crystal, space group, system, functional, result, measured
Ru3Pt, Pm-3m, -, PBE, bulk modulus K 301 GPa, -
MnSb2Se4, "C2/m, No. 12", alternating spin-up and spin-down (001) planes, optB88-vdW, calculated band gap 0.25 eV, "MnSb2Se4 (C2/m): band gap = 0.31 eV (powder, infrared diffuse reflectance)"
thortveitite-type manganese(II) pyrophosphate, -, -, r2SCAN, largest on-site spin moment 4.243 μB, -
Hg2Zn2S3Se, "P3m1, No. 156", ε_biax = -1.2% in the (11-20) plane, PBE, ΔE vs. the undeformed cell 1.977 meV atom⁻¹; half-trace of the in-plane stress tensor (compression negative) -1.033 GPa, -